Task: estimate the GGA-PBEsol result for MnScAsO in P4/nmm (under biaxial strain of +1% in the (001) plane, other dimensions fixed) (remark: without LO-TO splitting).
Answer: top zone-centre optical mode 538 cm-1

Q: What does r2SCAN meta-GGA give for Sr4GeSeI2 in P2/m (lattice parameters set to Sr4GeTeI2 values) (remark: without LO-TO splitting)?
A: The top zone-centre optical mode is 164 cm-1.

Q: What does DFT-LDA give for NbAg2LiSe4 in P-42m?
A: The enthalpy of formation is -0.56 eV per atom.

Q: What does r2SCAN meta-GGA give for PbO2 in Pnma?
A: The cell volume per atom is 13.3 Å³ per atom.
As measured, PbO2 (P42/mnm) has a volume of 13.87 Å³/atom (diffraction).

Task: estimate the HSE06 hybrid DFT result for AlNiRuMg in F-43m (remark: without LO-TO splitting).
Answer: top zone-centre optical mode 356 cm-1

Q: What does GGA-PBEsol give for Ba2AuBi in Fm-3m?
A: The theoretical E_gap is 0.39 eV.

Task: estimate the r2SCAN+rVV10 result for PbGe2SeTe2 in P3m1.
Answer: cell volume per atom 27.9 Å³ per atom

Task: estimate the SevenNet-l3i5 (machine-learned potential) result for BeMgSi2As4 in I-4.
Answer: single-crystal elastic constant C44 32.73 GPa, Hill-averaged Poisson ratio 0.331, longitudinal sound velocity vl (polycrystalline) 5.110 km/s, vt (polycrystal) 2.571 km/s and θD from the mean sound velocity 308.0 K

Q: What does r2SCAN meta-GGA give for Ta2AlLaO8 in Imm2?
A: The enthalpy of formation is -3.22 eV per atom.

Task: estimate the MS0 result for BiTi2 in I4/mmm (biaxial ε∥ = +2%, (100) plane).
Answer: DOS within ~0.2 eV of EF 1.064 states/eV per atom

Task: estimate the GGA-PBEsol result for Mn3V2 in I4/mmm.
Answer: minimum optical phonon frequency ω_min at the Γ point (imaginary modes negative) 131.3 cm-1

Task: estimate the GGA-PBEsol result for IrSiSe in P2_1/c (remark: doubtful: two programs disagree under PBEsol).
Answer: hole effective mass (harmonic mean over directions) 0.332 m_0

Q: What does r2SCAN meta-GGA give for Ga5SbAs4 in I-4?
A: The average electron effective mass is 0.04 m_0.

Task: estimate the AM05 result for BiIn2AgI6 in R3.
Answer: θD from the mean sound velocity 73.45 K

Task: estimate the MACE-MPA-0+D3(BJ) (machine-learned potential) result for LaAsO4 in I4_1/amd.
Answer: enthalpy of formation -2.61 eV per atom
Experimentally, LaAsO4 (P21/c) has a formation enthalpy of -2.6894 eV/atom (298 K).

Q: What does HSE06 hybrid DFT give for PdAu3 in Pmm2?
A: The DOS within ~0.2 eV of EF is 0.291 states/eV per atom and the mean carrier speed at the Fermi energy is 9.161 10⁵ m/s.

Task: estimate the HSE06 hybrid DFT result for AlNiRuNb in I-4m2 (P = 6 GPa).
Answer: theoretical E_gap 0.00 eV

Q: What does BEEF-vdW give for KAu2PSe4 in I222?
A: The minimum optical phonon frequency ω_min at the Γ point (imaginary modes negative) is 18.65 cm-1.

Q: What does rVV10 give for PbP in C2/m?
A: The minimum optical phonon frequency ω_min at the Γ point (imaginary modes negative) is -39.24 cm-1.

Task: estimate the mBEEF result for Mg3ZnO4 in P3m1 (-0.75% biaxial strain in the (0001) plane).
Answer: cell volume per atom 11.8 Å³ per atom

Q: What does PET-MAD-S 1.6+D3(BJ) (machine-learned potential) give for GaIn3ScN5 in R3m (biaxial ε∥ = -0.75%, (0001) plane) (remark: without LO-TO splitting)?
A: The top zone-centre optical mode is 691 cm-1.

Q: What does r2SCAN+D3(BJ) give for WMo3S4Se4 in P1?
A: The maximum zone-centre phonon frequency ω_max of the modelled cell is 436.7 cm-1 and the mixing enthalpy with respect to Cm MoSSe and Cm WSSe is -1.79 meV per atom.

Task: estimate the G0W0+BSE result for PCl3 in P-1.
Answer: binding energy of the lowest Q = 0 exciton 1.643 eV, energy of the lowest optically active exciton 4.324 eV and refractive index at 589 nm including excitonic effects 1.829

Task: estimate the rVV10 result for NbTe2Br2 in P-1 (remark: without LO-TO splitting).
Answer: top zone-centre optical mode 248 cm-1

Q: What does rVV10 give for CdSrAsI in R-3m?
A: The single-crystal elastic constant C13 is 14.30 GPa, the single-crystal elastic constant C33 is 36.06 GPa, the single-crystal elastic constant C44 is 9.66 GPa and the Hill-averaged Poisson ratio is 0.280.

Q: What does r2SCAN+D3(BJ)-ATM give for YNa3P2O8 in C2/m (remark: doubtful)?
A: The hole effective mass (harmonic mean over directions) is 3.542 m_0.

Task: estimate the GGA-PBEsol result for SnAu4 in I-42m.
Answer: theoretical E_gap 0.00 eV

Q: What does HSE06 hybrid DFT give for MgCa3O4 in Cmmm (-0.8% uniaxial strain parallel to [001])?
A: The theoretical smallest direct gap is 5.605 eV.

Q: What does HSE06 hybrid DFT give for PtCoSi4 in P4/mmm (P = 3 GPa)?
A: The DOS within ~0.2 eV of EF is 0.199 states/eV per atom.

Task: estimate the r2SCAN meta-GGA result for Sc3Sb2S in Immm.
Answer: enthalpy of formation -1.42 eV per atom

Q: What does HISS give for Ti2Ru in P4/mmm?
A: The DOS within ~0.2 eV of EF is 0.553 states/eV per atom.

Q: What does r2SCAN meta-GGA give for Os2CaAs2 in I4/mmm?
A: The crystal density is 10.35 g/cm^3, the mean nearest-neighbour (NN) spacing is 2.598 Å, the unit cell dimension a is 4.219 Å, the c lattice constant is 10.28 Å and the Os-site bond length averaged over the 4 nearest neighbours is 2.427 Å.